compound & symmetry & theory & remark & highest zone-center phonon frequency [cm-1] & observed \\
\hline
T′-Nd2CuO4 & I4/mmm & r2SCAN0 & without LO-TO splitting & 536 & highest zone-centre phonon = 510 cm⁻¹ (single crystal, 300 K, infrared reflectance) \\
K2CrO4 & Pnma & HSE06+D3 & without LO-TO splitting & 1012 & - \\
rock-salt SrS & Fm-3m & PBEsol & without LO-TO splitting & 184 & zone-centre TO phonon = 194 cm⁻¹ (NaCl type) \\
kyawthuite (BiSbO4) & C2/c & optB88-vdW & without LO-TO splitting & 708 & highest zone-centre phonon = 783 cm⁻¹ (powder, Raman) \\
2H-tungsten diselenide & - & HSE06 & without LO-TO splitting & 319 & highest zone-centre phonon = 310 cm⁻¹ (resonant Raman scattering) \\
ZnCr2O4 & Fd-3m & LDA & without LO-TO splitting & 692 & highest zone-centre phonon = 688 cm⁻¹ (cubic spinel, single crystal, 300 K, Raman scattering) \\
K3SbS4 & Cmc21 & revPBE & without LO-TO splitting & 358 & highest zone-centre phonon = 390 cm⁻¹ (powder, Raman) \\
ceria (CeO₂) & - & HSEsol & without LO-TO splitting & 462 & highest zone-centre phonon = 465 cm⁻¹ (fluorite) \\
rocksalt magnesium sulfide & Fm-3m & PBE+D3 & without LO-TO splitting & 253 & highest zone-centre phonon = 240 cm⁻¹ (infrared spectroscopy) \\
mercurous chloride & I4/mmm & vdW-DF3-opt2 & without LO-TO splitting & 258 & highest zone-centre phonon = 270 cm⁻¹ (A1g symmetric Hg-Cl stretch, Raman) \\
chalcopyrite AgGaS2 & I-42d & optB86b-vdW & without LO-TO splitting & 346 & highest zone-centre phonon = 368.3 cm⁻¹ (E(TO) mode) \\
rutile-type zinc fluoride & - & r2SCAN+rVV10 & without LO-TO splitting & 530 & highest zone-centre phonon = 522 cm⁻¹ (rutile, B2g Raman) \\